Computed values

Crystal  Symmetry  Method  Remark  ΔEf [eV/atom]  measured
Cu2GeSe3 (copper germanium selenide)  Cmc2_1  LDA  doubtful: it includes the strain energy of another functional's geometry  -0.20  Cu2GeSe3 (Cc): formation enthalpy = -173.9 kJ/mol, or -0.3004 eV/atom (powder, 298 K, EMF with a solid Cu+ electrolyte)
Ag2In2TeSe3  C2  r2SCAN+D3(BJ)  -  -0.46  -
Te2AsPSe  C2/m  r2SCAN+rVV10  doubtful: it includes the strain energy of another functional's geometry  0.05  -
NiCu2Al3  Cmmm  MACE-MPA-0 (machine-learned potential)  -  -0.35  -
La2IrAg  P4/mmm  r2SCAN+D3(BJ)+SOC  -  -0.44  -
ZrSi2C3  Imm2  RPA@r2SCAN  -  -0.10  -
YAuInGa4  P4/mmm  HSE06  doubtful: it includes the strain energy of another functional's geometry  -0.38  -
Sn3ZrS7Te  P3m1  optB86b-vdW  doubtful: it includes the strain energy of another functional's geometry  -0.73  -
Na2SiGeH6  Pm  r2SCAN  -  -0.09  -
LaPtAl3  I4mm  LDA  -  -0.85  -
Ti3NbAl2  P-3m1  HSE06  -  -0.37  -
Zn3Ag  Cmmm  HSE06  doubtful: it includes the strain energy of another functional's geometry  -0.01  Zn3Ag (P63/mmc): formation enthalpy = -21.8 kJ/mol (298 K)